Q: What does LDA give for monoclinic Hg₆SSe₅ (No. 8) (on the lattice of Cd6SSe5)?
A: The calculated band-gap energy is 0.0 eV.

Q: What does PBE give for fluorite-type lutetium dihydride (No. 225) (+1% biaxial strain in the (111) plane)?
A: The calculated band-gap energy is 0.0 eV.
In experiments on unstrained LuH2 (Fm-3m), the band gap is 0 eV (a metal, no gap).

Task: estimate the HSE06@PBE result for rocksalt lithium bromide.
Answer: calculated band-gap energy 6.3 eV
In experiments on it, the optical gap is 7.2 eV (lowest absorption peak).

Q: What does PBE give for rhombohedral tetratin triphosphide (No. 166) (-0.75% uniaxial strain along [11-20])?
A: The calculated band-gap energy is 0.0 eV.

Q: What does PBE give for rhombohedral Pd₆GeBi (No. 166) (+1.5% biaxial strain in the (0001) plane)?
A: The calculated band-gap energy is 0.0 eV.

Task: estimate the PBEsol result for tetragonal GeSi₅ (No. 119) (at 1 GPa).
Answer: calculated band-gap energy 0.4 eV

Task: estimate the HSE06@PBE result for trigonal Al₃Ga₂InAs₆ (No. 157).
Answer: calculated band-gap energy 1.5 eV

Task: estimate the PBEsol result for monoclinic AuInS₃ (No. 15) (-1.2% biaxial strain in the (100) plane).
Answer: calculated band-gap energy 0.5 eV

Task: estimate the PBE result for orthorhombic Co₉NbTaTi (No. 38) (+2% uniaxial strain along [100], other dimensions held).
Answer: calculated band-gap energy 0.0 eV

Task: estimate the PBE result for a two-dimensional (2D) nanosheet of caesium selenide.
Answer: calculated band-gap energy 1.3 eV

Task: estimate the GW (G0W0@PBE) result for cubic strontium titanium oxide (No. 221) (+2% biaxial strain in the (001) plane).
Answer: calculated band-gap energy 3.2 eV
As measured, unstrained SrTiO3 (cubic perovskite, Pm-3m) has a band gap of 3.25 eV.

Task: estimate the PBE0 result for 4H-germanium (No. 194) (at 6 GPa).
Answer: calculated band-gap energy 1.5 eV

Task: estimate the PBE0@PBE result for cubic PbZrBa₂O₆ (No. 225).
Answer: calculated band-gap energy 4.6 eV

Q: What does AM05 give for trigonal SnGe₂SiO₈ (No. 156)?
A: The calculated band-gap energy is 2.2 eV.

Q: What does LDA give for tetragonal NaBr₂F (No. 123) (at 1 GPa)?
A: The calculated band-gap energy is 0.0 eV.

Task: estimate the PBE result for AgAlSSe (R3m) (+3% biaxial strain in the (0001) plane).
Answer: calculated band-gap energy 0.0 eV

Task: estimate the PBE result for orthorhombic Sn₂Zn₃Ag₃ (No. 25) (+2.25% shear strain between [010] and [001]).
Answer: calculated band-gap energy 0.0 eV

Q: What does HSE06@PBE give for monoclinic LiAsBr₄ (No. 12)?
A: The calculated band-gap energy is 2.8 eV.

Q: What does LDA give for Fe7Sn4 (P-6m2)?
A: The calculated band-gap energy is 0.0 eV.

Q: What does PBE give for rhombohedral Ti₃Hf₂N₅ (No. 166) (+0.8% uniaxial strain along [0001])?
A: The calculated band-gap energy is 0.0 eV.

Task: estimate the r²SCAN+rVV10 result for 2H-tungsten telluride.
Answer: calculated band-gap energy 0.9 eV
Measurements on WTe2 (1T', 6-layer polytype) find a band gap of 0.06 eV (quantum spin Hall monolayer on bilayer graphene/6H-SiC, ARPES).

Task: estimate the LAK result for cubic praseodymium phosphide (No. 225).
Answer: calculated band-gap energy 0.0 eV

Q: What does HSE06 give for alpha-silicon nitride (No. 159)?
A: The calculated band-gap energy is 6.1 eV.
In experiments on it, the optical gap is 5.6 eV (powder, diffuse reflectance edge).

Q: What does PBE give for hexagonal VSSe (No. 187) (-1% biaxial strain in the (0001) plane)?
A: The calculated band-gap energy is 0.0 eV.